Calculated properties

When CaO (Fm-3m) is measured, the smallest direct gap is 7.08 eV (assigned to Γ though others put the least direct gap at X, at an unstated temperature). When CaO (cubic, Fm-3m) is measured, the density is 3.34 g/cm³ (298 K).
Q: What does DFT-HSE06 give for calcium oxide (P63/mmc)?
A: The calculated E_g (direct) is 5.69 eV, the crystal density is 3.36 g/cm^3 and the E_hull (compound itself excluded from the hull) is 44 meV atom⁻¹.

Task: estimate the DFT-HSE06 result for Li2CeP2 (P-3m1).
Answer: calculated E_g (direct) 1.81 eV and calculated E_g (with SOC) 1.36 eV

Q: What does DFT-HSE06 give for GeSi8C9 (I-4m2)?
A: The volume per atom is 10.4 A^3/atom.

Task: estimate the r2SCAN+rVV10 result for Ba3As (C2/m).
Answer: spin polarization of the current (negative for minority spin) -14 %, square root of the Fermi-surface average of v_F² 1.51 10⁵ m/s, smallest principal plasma frequency 0.41 eV, ρ × λ 335.4 10⁻¹⁶ Ω m², resistivity × electron MFP, best axis 233.6 10⁻¹⁶ Ω m² and ρ × λ (worst-case axis) 466.2 10⁻¹⁶ Ω m²

Q: What does DFT-r2SCAN give for Sr3CaB8O16 (P2)?
A: The optical permittivity ε_opt is 2.66, the frequency of the lowest Γ-point optical mode is 56 cm-1 and the highest zone-centre vibrational frequency including the LO shift is 1598 cm-1.

Task: estimate the DFT-r2SCAN result for BeZnSn2As4 (I-4).
Answer: net spin moment 0.00 μB per atom

Q: What does a fit to the RPA's screening (on r2SCAN's bands) give for BaCdTe2 (P3m1)?
A: The range-separation parameter of the model dielectric function is 1.12 Å⁻¹.

Task: estimate the DFT-HSE06 result for Sc3TaO7 (Cm) (temperature: 300).
Answer: highest principal lattice thermal conductivity at room temperature from the Peierls–Boltzmann equation with the HSE06 hybrid functional 4.80 W/m-K, isotropic average of κ_l at room temperature in the absence of isotopic disorder (HSE06 Boltzmann transport calculation) 2.85 W/m-K, proportion of heat-carrying phonon scattering due to 4-phonon interactions at room temperature (Peierls-Boltzmann equation, HSE06 hybrid functional) 26.2 %, MFP below which phonons contribute 50% of κ_lat at room temperature (HSE06, BTE) 10.1 nm, κ_ph(300 K) along a from HSE06 Boltzmann transport calculations 1.75 W/m-K and b-axis lattice thermal conductivity at room temperature (HSE06, phonon BTE) 4.80 W/m-K

Task: estimate the DFT-PBEsol result for Zr7MnCo12CuSn7 (F-43m).
Answer: calculated band gap E_g 0.00 eV

Q: What does a learned potential, at 300 K with vibrations, on a structure that the potential relaxed and DFT didn't give for Sr6Mg23Ag (Fm-3m)?
A: The V(300 K) from an ML potential including phonons is 28.22 A^3/atom.

Q: What does r2SCAN+rVV10 give for TiNbTe4 (P2/c) (remark: the magnetic order is undecided)?
A: The net spin moment is 0.13 μB per atom.

Q: What does r2SCAN+rVV10 give for CdBi3 (Pm-3m)?
A: The crystal density is 10.49 g/cm^3, the E_hull (compound itself excluded from the hull) is 188 meV atom⁻¹, the atomisation energy per atom is 2.05 eV atom⁻¹ and the density of states at the Fermi level is 0.51 per eV per atom.

Task: estimate the DFT-r2SCAN result for Ag4Zn (I4/m).
Answer: calculated band gap E_g 0.00 eV

Q: What does DFT-r2SCAN give for the (0001) surface of V3ON (R-3)?
A: The WF is 4.79 eV.

Task: estimate the DFT-PBEsol result for Zr11Al7 (P-31m).
Answer: heat of formation -0.39 eV atom⁻¹

Task: estimate the DFT-HSE06 result for GaAl2F7 (Pmc21).
Answer: calculated band gap E_g 1.63 eV